Benchmark for hexagonal perovskite Ba3CaRu2O9

### Lattice constant a
| source | value | notes |
|---|---|---|
| DFT-r2SCAN | 5.917 Å | calculated |
| lab | 5.9 Å | diffraction |
| lab | 5.891 Å | diffraction |

### Lattice constant c
| source | value | notes |
|---|---|---|
| DFT-r2SCAN | 14.34 Å | calculated |
| lab | 14.57 Å | diffraction |

### Volume
| source | value | notes |
|---|---|---|
| DFT-r2SCAN | 14.69 Å³/atom | calculated |
| lab | 14.64 Å³/atom | diffraction |